First-principles data

With r2SCAN, we obtain for an Al substitutional on Sn (next to 6 Ag and 3 Sc) in ScAgSn in P31m, trigonal (1 in 9) a ΔE_sub of 0.07 eV.
Calculations on Ge substituting for Si (site 2 of 2) in TaTi3Si4 in Pmmm (1 in 16) with PBEsol yield a length of lattice vector a of 3.572 Å, a lattice constant b of 4.328 Å, a lattice parameter c of 7.542 Å, a mean dopant-site bond length (CN = 12) of 2.788 Å and a volume change per atom of 0.622 %.
With GFN1-xTB (tight binding), we obtain for Al5InAs6 in P31m a V/N of 22.3 Å^3/atom.
Calculations on a neutral Sr vacancy in SrRuO3 in Cmcm (30-atom cell, from the pure elements) with optB88-vdW (remark: doubtful: it includes the strain energy of another functional's geometry) yield a formation energy of 5.88 eV.
With PBEsol, we obtain for the (10-10) surface of PbSnS2 in R-3m (5.9 Å film) an electron affinity χ of 4.05 eV.
With MACE-MPA-0 (machine-learned potential), we obtain for a neutral Sn vacancy in ordered Sn0.125Si0.375Ge0.5 in R3m, rhombohedral (32-atom cell, from the pure elements) a formation energy of 1.14 eV.
With WC, we obtain for a (11-20) slab of Tl3AsSe3 in R3m, rhombohedral (14.7 Å film) an ionization potential (IP) of 4.55 eV.
Calculations on TaNbRu2 in P4/mmm with r2SCAN yield a compression modulus of 249 GPa.
With r2SCAN, we obtain for a (10-10) slab of Nb2CN in R-3m, rhombohedral (4.5 Å film) an average DOS within approximately ±0.2 eV of the Fermi level of 0.589 states/eV per atom.
Calculations on neutral H in an interstitial position in beta-Si3N4 (28-atom cell) with PBE yield a max. displacement of host atoms of 0.247 Å.
With r2SCAN, we obtain for YAl5N6 in C2/m a mean nearest-neighbour (NN) distance of aluminum for a coordination number of 6 of 2.081 Å.
In experiments on TiO2 (I41/amd), the bulk modulus is 183 GPa (anatase). With LDA, we obtain for anatase TiO2 in I41/amd a compression modulus of 193 GPa.
With PBEsol, we obtain for In5GaN6 in P31m a formation energy referenced to the P63mc phases of InN and GaN of 13.88 meV atom⁻¹.
With PBEsol, we obtain for a slab cut parallel to the (0001) plane of Pb3Sn (about 11 Å thick, with Ge for the outermost Pb) an average nearest-neighbour interatomic distance of 2.959 Å, a thickness between the outermost atoms of 8.041 Å and a distance from a substituted site to the nearest host atom in the film of 2.913 Å.
As measured, FePt (P4/mmm) has a net moment of 1.7 μB/atom. With WC, we obtain for fct FePt a magnetic moment of 1.60 Bohr magnetons per atom.
With PBEsol, we obtain for a (110) slab of ordered RbCl0.5I0.5 in P4/mmm, tetragonal (14.6 Å film) an ionization potential (IP) of 5.11 eV.